[DFT-PBEsol] orthorhombic AuRuNb in Cmcm, No. 63, (100) face, 4.6 Å thick: mean density of states in a window of roughly ±0.2 eV centred on EF = 1.002 states/eV per atom
[r²SCAN0] scheelite-type MoSrO₄, molybdenum-site cerium (CeMo), substituted fraction x = 1/4: calculated widest DOS gap near the Fermi level EF = 3.020 eV, calculated HOMO-LUMO gap = 1.908 eV, net spin magnetization integrated over the cell = 2 μ_B, largest local magnetic moment (spin contribution) = 0.435 μ_B
[DFT-PBEsol] tetragonal RhRuZr₄ in P4/mmm, No. 123, (101) face, 15.6 Å thick: mean density of states in a window of roughly ±0.2 eV centred on EF = 0.843 states/eV per atom
[hybrid DFT (HSE06)] RbKNaSb in F-43m: E_f = -0.5 eV atom⁻¹
[hybrid DFT (HSE06)] monoclinic SnAu₉Ca₂ in C2/m, No. 12, gold-site palladium (PdAu) (6-fold site), substituted fraction x = 1/27: substitution energy = -0.5 eV
[DFT-PBEsol] cubic ZnAg₄La in F4̄3m, No. 216, lanthanum-site zirconium (ZrLa), substituted fraction x = 1/4: mean density of states in a window of roughly ±0.4 eV centred on EF = 0.477 states/eV per atom
[hybrid DFT (HSE06)] RbSnCl3 in P21/m, (100) surface, 11.0 Å film: E_surf = 0.1 J/m2
[SG4] tetragonal MoW₂Ta in P4mm, No. 99, (110) face, 9.0 Å thick (remark: doubtful: it includes the strain energy of another functional's geometry): E_surf = 3.4 J/m2
[DFT (r2SCAN)] tetragonal LuLaO₂Te in I4mm, No. 107: Voigt–Reuss–Hill shear modulus = 23.58 GPa, Young's modulus E in the Hill approximation = 64.45 GPa, second-order elastic constant C11 = 176.7 GPa, second-order elastic constant C12 = 43.09 GPa, second-order elastic constant C13 = 41.82 GPa, second-order elastic constant C33 = 126.3 GPa
[DFT (r2SCAN)] rhombohedral MnK₂GeF₆ in R3̄, No. 148, germanium-site indium (InGe), substituted fraction x = 1/4: substitution energy = -0.6 eV
[HISS] trigonal ordered BeHg₀.₅Zn₀.₅Te₂ in P3m1, No. 156, (112̄0) face, 6.3 Å thick: ionization potential (IP) = 6.1 eV
[r²SCAN+D3(BJ)-ATM] tetragonal AlPd₆Hf in P4/mmm, No. 123, hafnium-site zirconium (ZrHf), substituted fraction x = 1/4: mean density of states in a window of roughly ±0.4 eV centred on EF = 0.402 states/eV per atom
[DFT (LDA)] rhombohedral TeSe₂ in R3̄m, No. 166, sheet, 5 monolayers (remark: doubtful: the gap is so narrow that the bands may be crossed or inverted): calculated E_gap = 0.1 eV
[DFT (LDA)] monoclinic CuSc₅Se₅S₃ in Cm, No. 8: calculated E_gap = 0.9 eV
[rVV10] trigonal YHBrI in P3̄m1, No. 164 (remark: doubtful: differences from other cells or methods may come from unequal k-meshes, smearings or other settings): CBM effective mass = 0.89 m_0
[AM05] triclinic Ta₂SnS₆ in P1̄, No. 2: mean density of states in a window of roughly ±0.4 eV centred on EF = 0.238 states/eV per atom
[DFT-PBEsol] orthorhombic AgLiTl₂IBrCl₂ in Pmm2, No. 25: volume per atom = 28 Å³/atom
[hybrid DFT (HSE06)] orthorhombic In₄N₂AsSb in Pmm2, No. 25, arsenic-site tellurium (TeAs), substituted fraction x = 1/4: mean density of states in a window of roughly ±0.4 eV centred on EF = 0.176 states/eV per atom
[DFT (r2SCAN)] rhombohedral Pd₄Mg₃Sb in R3̄m, No. 166, antimony-site bismuth (BiSb), substituted fraction x = 1/4: cell parameter a = 4.535 Å, c = 22.29 Å, avg. dopant–NN distance (8 neighbors) = 2.867 Å, change in average atomic volume = 1.023 %
[hybrid DFT (HSE06)] orthorhombic GaMn₂ZrHf₃Sb₂ in Amm2, No. 38 (remark: not the ground state): E_f = -0.4 eV atom⁻¹
[v2-sregTM] Ti3In in Fm-3m, (110) surface, 4.6 Å film (remark: doubtful: the cells may differ in a second way, such as a distortion that only some of them made, so their differences needn't come from the stated change): mean density of states in a window of roughly ±0.2 eV centred on EF = 1.525 states/eV per atom, spin polarisation near the Fermi level = -0.64 %, largest local magnetic moment (spin contribution) = 0.075 μ_B
[DFT (r2SCAN)] monoclinic Sn₅Cu₃Au₃Pd in Cm, No. 8, neutral gold-on-tin antisite (AuSn) (site 2 of 5), periodic cell with 36 atoms: mean density of states in a window of roughly ±0.4 eV centred on EF = 0.385 states/eV per atom
[MACE-MPA-0 (machine-learned potential)] cubic GaCu₄La in F4̄3m, No. 216, copper-site gold (AuCu), substituted fraction x = 1/16: substitution energy = -0.5 eV
[hybrid DFT (HSE06)] monoclinic MgCa₅S₆ in C2/m, No. 12, neutral interstitial oxygen (Oᵢ), periodic cell with 36 atoms: calculated widest DOS gap near the Fermi level EF = 3.593 eV, calculated HOMO-LUMO gap = 3.593 eV
[DFT (r2SCAN)] D022 NbPd3 in I4/mmm, Re substituting for Nb, 1 in 9: substitution energy = 2.5 eV
[DFT (LDA)] C15 Cr₂Nb in Fd3̄m, No. 227, niobium-site sodium (NaNb), substituted fraction x = 1/8: mean density of states in a window of roughly ±0.4 eV centred on EF = 0.928 states/eV per atom
[HISS] rhombohedral W₂Ta₂O₁₁ in R3̄m, No. 166, sheet, layer number N = 1: calculated E_gap = 5.2 eV
[DFT (r2SCAN)] rhombohedral Ti₂GeN in R3̄m, No. 166, germanium-site gallium (GaGe), substituted fraction x = 1/7: cell parameter a = 3.027 Å, c = 19.57 Å, avg. dopant–NN distance (12 neighbors) = 2.869 Å, change in average atomic volume = -0.061 %
[r²SCAN+D3(BJ)-ATM] Ga2Al3N5 in C2/m, (001) surface, 9.2 Å film: calculated minimum vertical band gap = 2.591 eV; vs experiment: Ga2Al3N5 (alloy, P63mc): band gap 5.0 eV (film, 10 K, band-edge photoluminescence peak)
[rMS-RPBEl] rhombohedral Y₃Se₂ in R3̄m, No. 166, neutral yttrium-site vacancy (VY) (6-fold site), 35-atom supercell, Y-rich conditions (remark: doubtful: it includes the strain energy of another functional's geometry): formation energy = 1.4 eV
[DFT-PBEsol] monoclinic Cu₆PdPt₅ in P2/m, No. 10, platinum-site cobalt (CoPt) (next to 8 Cu and 4 Pt), substituted fraction x = 1/10: cell parameter a = 4.463 Å, lattice parameter b = 5.432 Å, c = 6.487 Å, avg. dopant–NN distance (12 neighbors) = 2.610 Å, change in average atomic volume = -1.139 %
[DFT (LDA)] trigonal Sn₂Si₉C in P3m1, No. 156, silicon-site cobalt (CoSi) (site 6 of 9), substituted fraction x = 1/27 (remark: doubtful: it includes the strain energy of another functional's geometry): substitution energy = 1.5 eV